First-principles data

According to r2SCAN+rVV10, a neutral Sn-on-Si antisite (site 1 of 2) in SnSi6Ge7 (R3) (28-atom cell, from the pure elements) (remark: doubtful: it includes the strain energy of another functional's geometry) has a defect formation energy of 0.22 eV.
According to MACE-MPA-0 (machine-learned potential), MoW$_2$Si$_6$ (C2/m, no. 12) (remark: without LO-TO splitting) has a highest phonon wavenumber at q = 0 (without LO–TO splitting) of 397 cm-1.
At the HSE level, a neutral Sc monovacancy in ScTaO$_4$ (scandium orthotantalate) (C2/c, no. 15) (24-atom supercell) shows a calculated widest gap in the density of states around E$_F$ of 2.991 eV, a calculated E$_{gap}$ (HOMO-LUMO) of 0.000 eV, a total magnetic moment per cell of 3 Bohr magnetons and a largest atomic spin magnetic moment of 0.625 Bohr magnetons.
According to GGA-PBE, a sheet of Sb$_2$Se$_2$Te has a lattice parameter a of 4.147 angstrom and an out-of-plane distance between the outermost atoms of 7.178 angstrom.
According to r²SCAN, the (100) surface of Cd3SeS2 (Imm2) (8.4 Å film) has an average nearest-neighbor distance of 2.508 angstrom, a slab thickness between the outermost nuclei of 6.915 angstrom and a closest atom–atom distance of 2.468 angstrom.
At the GGA-PBEsol level, Au on the Pt site in Al$_4$NiPtIrRu (Pmmm, no. 47) (1 in every 4 substituted) shows a lattice parameter a of 3.011 angstrom, a cell parameter along the b axis of 5.839 angstrom, a c lattice constant of 5.992 angstrom, a ⟨d$_{NN}$⟩ (dopant site, 14-fold coordination) of 2.813 angstrom and a relative change in volume per atom of 0.717 %.
According to GGA-PBEsol, Pb on the Ga site in AlGaInN$_3$ (P3m1, no. 156) (1 in every 4 substituted) has a lattice parameter a of 3.314 angstrom, a c lattice constant of 8.180 angstrom, a ⟨d$_{NN}$⟩ (dopant site, 4-fold coordination) of 2.225 angstrom and a relative change in volume per atom of 4.713 %.
At the GGA-PBEsol level, the (100) surface of SrPdCdGa2 (P4/nmm) (6.6 Å film) shows a work function Φ of 3.62 eV.
According to PBE+D3(BJ), the (11-20) GaInN$_2$ surface (P3m1, no. 156) (slab thickness = 10.1 Å) (remark: doubtful: it includes the strain energy of another functional's geometry) has an E$_{surf}$ of 1.57 J m⁻².
According to SevenNet-0 (machine-learned potential), the (100) MoGeSi surface (I4mm, no. 107) (slab thickness = 4.9 Å) has an E$_{surf}$ of 1.34 J m⁻².
At the DFT-LDA level, Ge$_4$SSe$_2$Te (Pm, no. 6) shows a ΔH$_f$ of -0.25 eV atom⁻¹.
According to WC, olivine-type lithium manganese arsenate (remark: not the ground state; doubtful: it includes the strain energy of another functional's geometry) has a ΔH$_f$ of -1.51 eV atom⁻¹.
At the MACE-MPA-0 (machine-learned potential) level, Pd3Pt3Ga2 (Fmmm) shows an isotropic shear modulus μ (Hill approximation) of 55.77 GPa, an aggregate Young's modulus Y (VRH) of 150.7 GPa, a highest Γ-point phonon frequency of the simulation cell of 220.3 cm-1, an isotropic Poisson ratio (VRH) of 0.351, a longitudinal sound velocity v$_l$ (polycrystalline) of 4.144 km/s and a shear sound speed (polycrystalline) of 1.985 km/s.
According to PW91, the (11-20) surface of PdNiAgIn2 (P3m1) (8.7 Å film) (remark: doubtful: it includes the strain energy of another functional's geometry) has an E$_{surf}$ of 0.98 J m⁻².
According to GGA-PBEsol, Hf$_2$GeSiO$_8$ (I-4, no. 82) has an electron effective mass of 1.23 m_0.
At the GGA-PBE level, Nb$_4$C$_3$ (R-3m, no. 166) (remark: doubtful: it includes the strain energy of another functional's geometry) shows a ΔH$_f$ of -0.57 eV atom⁻¹.
According to GGA-PBE, B1 columbium carbide has a DOS within ~0.2 eV of E$_F$ of 0.361 states/eV per atom and an average v$_F$ of 8.148 10⁵ m/s.
At the GGA-PBE level, the (110) WGeSi surface (I4mm, no. 107) (slab thickness = 11.6 Å) shows a work function Φ of 4.35 eV.
At the GGA-PBEsol level, a neutral Ga monovacancy (site 2 of 3) in Ga$_3$AlN$_4$ (P3m1, no. 156) (32-atom supercell) (remark: doubtful: the moment doesn't fit the electron count, so bands are partly filled on this k-mesh) shows a calculated widest gap in the density of states around E$_F$ of 1.155 eV and a calculated E$_{gap}$ (HOMO-LUMO) of 0.000 eV. Experimentally, Ga3AlN4 (alloy, P63mc) has a band gap of 3.95 eV (film, 106 nm, 300 K, spectroscopic ellipsometry).
According to PET-OMAD-S+D3(BJ) (machine-learned potential), AlInSb$_2$ (R3m, no. 160) has a mean atomic volume of 30.6 Å³/atom.
According to PET-OMat-S (machine-learned potential), the (010) Ga$_3$In$_2$P$_2$As$_3$ surface (Imm2, no. 44) (slab thickness = 4.1 Å) has an E$_{surf}$ of 0.44 J m⁻².
At the PBE+D3(BJ) level, a 2D sheet of NbSeSBr₂ (P1̄, triclinic) (number of layers: 1) shows a cleavage energy of 0.30 J m⁻².
According to rev-vdW-DF2, the (110) B2 MnNi surface (Pm-3m, no. 221) (slab thickness = 10.3 Å) (remark: doubtful: it includes the strain energy of another functional's geometry) has an E$_{surf}$ of 2.00 J m⁻².
At the r²SCAN level, a neutral N interstitial in TiMo2CrB4 (Amm2) (24-atom cell) shows a DOS within ~0.4 eV of E$_F$ of 0.391 states/eV per atom, a spin polarization near E$_F$ of 25.16 %, a total magnetic moment per cell of 5.323 Bohr magnetons and a largest atomic spin magnetic moment of 1.805 Bohr magnetons.
According to GGA-PBE, AgCuAu2Sn2 (Cmcm) has a ΔH$_f$ of -0.09 eV atom⁻¹.
At the r²SCAN level, Sn on the In site in In$_4$Sb$_3$As (P-43m, no. 215) (25% Sn doping) shows a lattice parameter a of 6.515 angstrom, a ⟨d$_{NN}$⟩ (dopant site, 4-fold coordination) of 2.854 angstrom and a relative change in volume per atom of 3.027 %.
At the PBE+D3(BJ) level, MoWSe$_4$ (P-6m2, no. 187) shows a single-crystal elastic constant C44 of 23.39 GPa and an isotropic Poisson ratio (VRH) of 0.195.
At the DFT-LDA level, a sheet of Mo$_4$SSe$_7$ (Cm, no. 8) (1 layer thick) shows a calculated VBM–CBM gap of 1.48 eV.
According to r²SCAN, WNbO$_4$ (Cmmm, no. 65) has a calculated VBM–CBM gap of 0.00 eV.
According to WC, a neutral B vacancy in Cu4BN2Cl (P4/mmm) (32-atom cell) (remark: doubtful: the moment doesn't fit the electron count, so bands are partly filled on this k-mesh) has a calculated E$_{gap}$ (HOMO-LUMO) of 0.000 eV.
According to PBEsol+D3(BJ), AlIn$_2$P$_3$ (P3m1, no. 156) has a calculated widest gap in the density of states around E$_F$ of 1.173 eV and a calculated E$_{gap}$ (HOMO-LUMO) of 1.173 eV.
According to r²SCAN, a neutral O monovacancy in rosiaite-type lead metaantimonate (27-atom supercell) has a mean radial shift ⟨Δr⟩ of the defect's first neighbours (negative if inward) of -0.053 angstrom and a largest host-atom relaxation distance of 0.279 angstrom.